DFT results

With the study of adsorption in HSE06+D4 (starting from r2SCAN's structures), we obtain for the (0001) surface plane of vanadium aluminum carbide MAX phase (P6_3/mmc) a H adsorption energy (HSE06+D4) of -1.34 eV.

With r²SCAN, we obtain for the (13-1) surface plane of farringtonite trimagnesium phosphate a surface energy σ of 0.97 J/m^2.

With r²SCAN, we obtain for the (010) surface plane of GaPt5Mn2 (Pbam) a vacuum work function of 4.90 eV.

With r2SCAN+rVV10, we obtain for CrScC2 (P6_3/mmc) a magnetic moment per atom of 0.00 μB/atom.

With PBEsol, we obtain for InLa2O2 (I4/mmm) a K0 of 55 GPa.

With r²SCAN, we obtain for the (010) surface plane of NiMg11Y (C2/m) (spin-paired calculation) a surface energy σ of 0.85 J/m^2.

Calculations on the (021) surface plane of enstatite (magnesium metasilicate) with r²SCAN yield a surface energy σ of 1.11 J/m^2.

Calculations on the (110) surface plane of TaCuO3 (C2/m) with r²SCAN yield an E_vac − E_VBM of 5.03 eV.

With r²SCAN, we obtain for Hf4BN3 (Pm-3m) an elongation of the crystal's equilibrium form of 1, an equilibrium morphology flatness of 1, a surface area fraction of the dominant form on the equilibrium crystal shape of 100 %, a ⟨γ⟩_Wulff of 1.68 J/m^2, a nanoparticle formation energy (size 5 nm) of -1.477 eV/atom and an ECS sphericity of 0.81.

Calculations on GaNb3C2 (P6_3/mmc) with r²SCAN yield a density ρ of 7.72 g/cm3, an energy relative to the most stable decomposition products of -12 meV atom⁻¹, a cohesive energy Ec of 6.86 eV/atom and a Fermi-level density of states of 0.26 per eV per atom.

Calculations on TeSe6Cl2 (C2/c) with r2SCAN+rVV10 yield a cell volume per atom of 35.2 Å³ per atom.

Calculations on the (10-11) surface plane of Au2Sb3 (R-3m) with r2SCAN+D4 yield a vacuum work function of 4.86 eV.

Calculations on LiNiFeO4 (P-1) with r²SCAN yield a highest magnetic moment on any atom of 2.97 Bohr magnetons, a μ_0M_s of 0.00 T and a ferromagnetic stabilization energy relative to the lowest competing magnetic order of -103 meV per magnetic atom.

With r²SCAN, we obtain for Li2CuO2 (Immm) an elongation of the crystal's equilibrium form of 1.14, an equilibrium morphology flatness of 1.39, a surface area fraction of the dominant form on the equilibrium crystal shape of 52 %, a ⟨γ⟩_Wulff of 0.735 J/m^2, a nanoparticle formation energy (size 5 nm) of -1.491 eV/atom and an ECS sphericity of 0.83.

With r²SCAN, we obtain for Zn4Ni3Li2 (P-3m1) a shear modulus of 42 GPa and an elastic modulus (E) of 113 GPa.

With r²SCAN, we obtain for PbAu2Sb (P-6m2) a formation energy per atom of -0.07 eV/atom.

With r2SCAN+rVV10, we obtain for the (101) surface plane of Tl3GeTe3 (P-1) a surface energy σ of 0.26 J/m^2.

With r2SCAN, harmonic, we obtain for Y3SiN2 (P63/mmc) a lowest Γ-point optical phonon frequency (r2SCAN, negative if imaginary) of 56 cm⁻¹, an ω_max(Γ) (r2SCAN, no LO-TO splitting) of 487 cm⁻¹, a softest cell-doubling zone-boundary phonon in r2SCAN (imaginary frequencies given as negative) of -78 cm⁻¹, a most negative vibrational frequency with the r2SCAN meta-GGA (0 if all frequencies are real) of -78 cm⁻¹ and a maximum phonon energy ħω_max (r²SCAN) of 496 cm⁻¹.

Calculations on double perovskite lanthanum zinc titanate with HSE06 yield a theoretical band gap of 2.14 eV. Experiment gives it a band gap of 3.9 eV (powder, diffuse reflectance).

Calculations on Er3Dy2S7 (C2/m) with r²SCAN yield a density ρ of 6.53 g/cm3, an energy relative to the most stable decomposition products of -7 meV atom⁻¹ and a Fermi-level density of states of 0.11 per eV per atom.

With r2SCAN+rVV10, we obtain for InMgI3 (Cmcm) a formation energy per atom of -0.91 eV/atom.

Calculations on interstitial H in HoY3Fe4Ge8O28 (P1) with r2SCAN+U (remark: 4f moments left out) yield a binding energy of a single interstitial H atom of 0.25 eV, a volume change on inserting one H atom of 10.4 Å^3 and a M_tot(host cell + one H atom) − M_tot(host cell) of 1 Bohr magnetons.

Calculations on GaScO3 (P6_3cm) with r2SCAN+rVV10, averaged at 300 K yield an average hole effective mass of 2.77 mₑ.

Calculations on NdTaO4 (C2/c) with r2SCAN+rVV10 yield a shear modulus of 71 GPa and an elastic modulus (E) of 186 GPa.